compound, symmetry, expt., functional, remark, result
monoclinic Ga3Al3Sb3BiAs2, "Cm, No. 8", -, PET-MAD-S 1.6 (machine-learned potential), -, polycrystalline shear modulus in the Voigt-Reuss-Hill approximation 31.41 GPa; polycrystalline Young's modulus (Hill) 78.95 GPa; maximum zone-centre phonon frequency ω_max of the modelled cell 326.3 cm-1; mixing enthalpy with respect to R3m GaAlSbBi and R3m GaAlSbAs 1.121 meV per atom
monoclinic yttrium scandium nitride (YSc4N5), "C2/m, No. 12", -, GGA-PBEsol, -, polycrystalline shear modulus in the Voigt-Reuss-Hill approximation 152.6 GPa; polycrystalline Young's modulus (Hill) 364.8 GPa
rock-salt yttrium(III) nitride, -, -, DFT-LDA, -, polycrystalline shear modulus in the Voigt-Reuss-Hill approximation 135.6 GPa; polycrystalline Young's modulus (Hill) 326.6 GPa; C11 381.2 GPa; C12 85.94 GPa; C44 128.1 GPa; Poisson's ratio (Voigt–Reuss–Hill average) 0.205
rhombohedral Sb3As5, "R3m, No. 160", -, GGA-PBE, -, polycrystalline shear modulus in the Voigt-Reuss-Hill approximation 24.23 GPa; polycrystalline Young's modulus (Hill) 59.88 GPa; maximum zone-centre phonon frequency ω_max of the modelled cell 211.9 cm-1; mixing energy relative to Sb and As in the R-3m structure 5.190 meV per atom
trigonal Cd6SeS2Te3, "P31m, No. 157", -, PET-OMat-S (machine-learned potential), -, polycrystalline shear modulus in the Voigt-Reuss-Hill approximation 13.31 GPa; polycrystalline Young's modulus (Hill) 36.00 GPa; maximum zone-centre phonon frequency ω_max of the modelled cell 245.4 cm-1; mixing enthalpy with respect to P3m1 Cd2STe and P3m1 Cd2SeTe -0.982 meV per atom; Poisson's ratio (Voigt–Reuss–Hill average) 0.352; polycrystalline P-wave velocity 3.335 km/s
monoclinic scandium gallium aluminum nitride (ScGa2AlN4), "P2/m, No. 10", -, MACE-MPA-0 (machine-learned potential), -, polycrystalline shear modulus in the Voigt-Reuss-Hill approximation 100.6 GPa; polycrystalline Young's modulus (Hill) 260.9 GPa; maximum zone-centre phonon frequency ω_max of the modelled cell 653.5 cm-1; Poisson's ratio (Voigt–Reuss–Hill average) 0.296; polycrystalline P-wave velocity 7.882 km/s; polycrystalline shear wave velocity 4.241 km/s
monoclinic Si4Sn3Ge, "Pm, No. 6", -, PET-OMAD-S (machine-learned potential), -, polycrystalline shear modulus in the Voigt-Reuss-Hill approximation 29.19 GPa; polycrystalline Young's modulus (Hill) 75.46 GPa; maximum zone-centre phonon frequency ω_max of the modelled cell 441.2 cm-1; mixing enthalpy with respect to Pm SiGe and Pm SiSn -4.176 meV per atom
monoclinic CdBiO2Br, "P21/m, No. 11", -, PBE+D3(BJ), -, polycrystalline shear modulus in the Voigt-Reuss-Hill approximation 17.15 GPa; polycrystalline Young's modulus (Hill) 45.69 GPa; Poisson's ratio (Voigt–Reuss–Hill average) 0.332; polycrystalline P-wave velocity 3.097 km/s; polycrystalline shear wave velocity 1.552 km/s; Debye temperature derived from elastic moduli 190.3 K
monoclinic barium manganese oxide (Ba2MnO3), "C2/c, No. 15", -, GGA-PBE, not the ground state, polycrystalline shear modulus in the Voigt-Reuss-Hill approximation 30.58 GPa; polycrystalline Young's modulus (Hill) 79.99 GPa; maximum local spin moment 3.676 μ_B; Poisson's ratio (Voigt–Reuss–Hill average) 0.308; polycrystalline P-wave velocity 4.376 km/s; polycrystalline shear wave velocity 2.307 km/s
PdNi2, P-3m1, -, MACE-MPA-0 (machine-learned potential), -, polycrystalline shear modulus in the Voigt-Reuss-Hill approximation 78.94 GPa; polycrystalline Young's modulus (Hill) 207.8 GPa; C11 312.3 GPa; C12 138.0 GPa; C13 116.5 GPa; C33 330.2 GPa
D03 TaW3, -, -, EAM (force field), -, polycrystalline shear modulus in the Voigt-Reuss-Hill approximation 130.2 GPa; polycrystalline Young's modulus (Hill) 338.0 GPa; mixing energy relative to Ta and W in the Im-3m structure -18.48 meV per atom; Poisson's ratio (Voigt–Reuss–Hill average) 0.298; polycrystalline P-wave velocity 4.918 km/s; polycrystalline shear wave velocity 2.640 km/s
zinc-blende BP, F-43m, "shear modulus 157 GPa (polycrystal, derived from nanoindentation modulus and X-ray bulk modulus), Young's modulus 324 GPa, C11 315 GPa (293 K), C12 100 GPa (zincblende, 298 K, Brillouin scattering), C44 160 GPa (293 K), Poisson's ratio 0.19", SevenNet-l3i5 (machine-learned potential), -, polycrystalline shear modulus in the Voigt-Reuss-Hill approximation 54.54 GPa; polycrystalline Young's modulus (Hill) 144.6 GPa; C11 189.6 GPa; C12 112.1 GPa; C44 68.56 GPa; Poisson's ratio (Voigt–Reuss–Hill average) 0.325
cubic antiperovskite Ca3SiO, -, -, MACE-MPA-0 (machine-learned potential), -, polycrystalline shear modulus in the Voigt-Reuss-Hill approximation 40.37 GPa; polycrystalline Young's modulus (Hill) 97.75 GPa; C11 104.8 GPa; C12 32.04 GPa; C44 43.28 GPa; Poisson's ratio (Voigt–Reuss–Hill average) 0.211
Hg4ZnS5, R3m, -, MACE-MPA-0 (machine-learned potential), -, polycrystalline shear modulus in the Voigt-Reuss-Hill approximation 16.26 GPa; polycrystalline Young's modulus (Hill) 44.04 GPa; C11 75.25 GPa; C12 37.37 GPa; C13 34.82 GPa; C33 91.37 GPa
hexagonal SnSiC2, "P63mc, No. 186", -, PET-OMat-S (machine-learned potential), -, polycrystalline shear modulus in the Voigt-Reuss-Hill approximation 120.2 GPa; polycrystalline Young's modulus (Hill) 287.2 GPa; C11 322.1 GPa; C12 83.64 GPa; C13 53.54 GPa; C33 387.6 GPa
monoclinic indium aluminum gallium antimonide (In2AlGaSb4), "Pm, No. 6", -, PET-OMAD-S (machine-learned potential), -, polycrystalline shear modulus in the Voigt-Reuss-Hill approximation 21.13 GPa; polycrystalline Young's modulus (Hill) 54.87 GPa; maximum zone-centre phonon frequency ω_max of the modelled cell 296.1 cm-1; mixing enthalpy with respect to Pmn21 InGaSb2 and Pmn21 InAlSb2 0.906 meV per atom; Poisson's ratio (Voigt–Reuss–Hill average) 0.298; H_V (empirical estimate) 3.190 GPa
triclinic WSnTe2Se2, "P-1, No. 2", -, PET-OMAD-S (machine-learned potential), -, polycrystalline shear modulus in the Voigt-Reuss-Hill approximation 15.04 GPa; polycrystalline Young's modulus (Hill) 38.16 GPa; maximum zone-centre phonon frequency ω_max of the modelled cell 214.7 cm-1; Poisson's ratio (Voigt–Reuss–Hill average) 0.269; polycrystalline P-wave velocity 2.599 km/s; polycrystalline shear wave velocity 1.462 km/s
rhombohedral NbSiC2, "R3m, No. 160", -, PET-MAD-S 1.6 (machine-learned potential), -, polycrystalline shear modulus in the Voigt-Reuss-Hill approximation 98.15 GPa; polycrystalline Young's modulus (Hill) 252.8 GPa; C11 352.8 GPa; C12 78.27 GPa; C13 136.4 GPa; C33 391.8 GPa
monoclinic ScAlB2N4, "Pm, No. 6", -, PET-MAD-S 1.6+D3(BJ) (machine-learned potential), -, polycrystalline shear modulus in the Voigt-Reuss-Hill approximation 106.7 GPa; polycrystalline Young's modulus (Hill) 275.1 GPa; maximum zone-centre phonon frequency ω_max of the modelled cell 1091 cm-1
trigonal Pb3S2Se, "P-3m1, No. 164", -, GGA-PBE, -, polycrystalline shear modulus in the Voigt-Reuss-Hill approximation 29.19 GPa; polycrystalline Young's modulus (Hill) 73.52 GPa; C11 87.64 GPa; C12 27.03 GPa; C13 38.17 GPa; C33 76.05 GPa
Ta2WMo2, Fmmm, -, EAM (force field), -, polycrystalline shear modulus in the Voigt-Reuss-Hill approximation 103.1 GPa; polycrystalline Young's modulus (Hill) 271.1 GPa; Poisson's ratio (Voigt–Reuss–Hill average) 0.315; polycrystalline P-wave velocity 5.061 km/s; polycrystalline shear wave velocity 2.632 km/s; Debye temperature derived from elastic moduli 344.8 K
hexagonal iridium nickel silicide (IrNiSi), "P-62m, No. 189", -, PET-OMat-S (machine-learned potential), -, polycrystalline shear modulus in the Voigt-Reuss-Hill approximation 75.42 GPa; polycrystalline Young's modulus (Hill) 204.7 GPa; C11 312.2 GPa; C12 199.1 GPa; C13 198.6 GPa; C33 329.5 GPa
monoclinic hafnium titanium nitride (HfTi2N3), "C2/c, No. 15", -, PET-OMat-S (machine-learned potential), -, polycrystalline shear modulus in the Voigt-Reuss-Hill approximation 136.2 GPa; polycrystalline Young's modulus (Hill) 346.4 GPa; Poisson's ratio (Voigt–Reuss–Hill average) 0.272; polycrystalline P-wave velocity 7.186 km/s; polycrystalline shear wave velocity 4.021 km/s; Debye temperature derived from elastic moduli 610.6 K
cubic Sn4GeC3, "P-43m, No. 215", -, PET-OMAD-S (machine-learned potential), -, polycrystalline shear modulus in the Voigt-Reuss-Hill approximation 52.42 GPa; polycrystalline Young's modulus (Hill) 133.8 GPa; maximum zone-centre phonon frequency ω_max of the modelled cell 534.6 cm-1; mixing enthalpy with respect to F-43m SnC and F-43m SnGe 186.7 meV per atom
HfTiBrCl7, P1, -, PET-MAD-S 1.6+D3(BJ) (machine-learned potential), -, polycrystalline shear modulus in the Voigt-Reuss-Hill approximation 7.13 GPa; polycrystalline Young's modulus (Hill) 17.90 GPa; maximum zone-centre phonon frequency ω_max of the modelled cell 447.9 cm-1; mixing enthalpy with respect to P2 HfTiCl8 and P2 HfTiBr8 3.303 meV per atom
monoclinic BaSrSbVO6, "Pm, No. 6", -, PET-OMat-S (machine-learned potential), doubtful: it relaxed to a cell whose proportions differ from the given one's by over 8%, polycrystalline shear modulus in the Voigt-Reuss-Hill approximation 28.80 GPa; polycrystalline Young's modulus (Hill) 76.10 GPa; maximum zone-centre phonon frequency ω_max of the modelled cell 771.8 cm-1; mixing enthalpy with respect to Pm Ba2SbVO6 and Pm Sr2SbVO6 9.004 meV per atom; Poisson's ratio (Voigt–Reuss–Hill average) 0.321; polycrystalline P-wave velocity 4.794 km/s
chalcopyrite LiInTe2, I-42d, -, CHGNet 0.3.0 (machine-learned potential), -, polycrystalline shear modulus in the Voigt-Reuss-Hill approximation 1.81 GPa; polycrystalline Young's modulus (Hill) 5.32 GPa; C11 32.69 GPa; C12 30.63 GPa; C13 31.31 GPa; C33 35.05 GPa
trigonal intermetallic Pd3Au2CuSn6, "P-3m1, No. 164", -, SevenNet-0 (machine-learned potential), -, polycrystalline shear modulus in the Voigt-Reuss-Hill approximation 13.07 GPa; polycrystalline Young's modulus (Hill) 37.23 GPa; C11 90.88 GPa; C12 79.02 GPa; C13 69.91 GPa; C33 129.2 GPa
cubic BaSrLiReO6, "F-43m, No. 216", -, DFT-LDA, -, polycrystalline shear modulus in the Voigt-Reuss-Hill approximation 63.49 GPa; polycrystalline Young's modulus (Hill) 161.3 GPa; maximum zone-centre phonon frequency ω_max of the modelled cell 837.6 cm-1; Poisson's ratio (Voigt–Reuss–Hill average) 0.271; polycrystalline P-wave velocity 5.356 km/s; polycrystalline shear wave velocity 3.004 km/s
trigonal intermetallic Nb3W2Mo, "P3m1, No. 156", -, MACE-MPA-0 (machine-learned potential), -, polycrystalline shear modulus in the Voigt-Reuss-Hill approximation 80.01 GPa; polycrystalline Young's modulus (Hill) 218.5 GPa; C11 376.6 GPa; C12 210.0 GPa; C13 232.5 GPa; C33 329.2 GPa
rhombohedral intermetallic CoAl4, "R-3m, No. 166", -, SevenNet-l3i5 (machine-learned potential), -, polycrystalline shear modulus in the Voigt-Reuss-Hill approximation 26.78 GPa; polycrystalline Young's modulus (Hill) 73.65 GPa; C11 136.8 GPa; C12 86.01 GPa; C13 68.67 GPa; C33 162.7 GPa
GaScO3, C2/m, -, SevenNet-l3i5 (machine-learned potential), -, polycrystalline shear modulus in the Voigt-Reuss-Hill approximation 63.47 GPa; polycrystalline Young's modulus (Hill) 166.1 GPa; maximum zone-centre phonon frequency ω_max of the modelled cell 692.1 cm-1; Poisson's ratio (Voigt–Reuss–Hill average) 0.308; polycrystalline P-wave velocity 7.178 km/s; polycrystalline shear wave velocity 3.779 km/s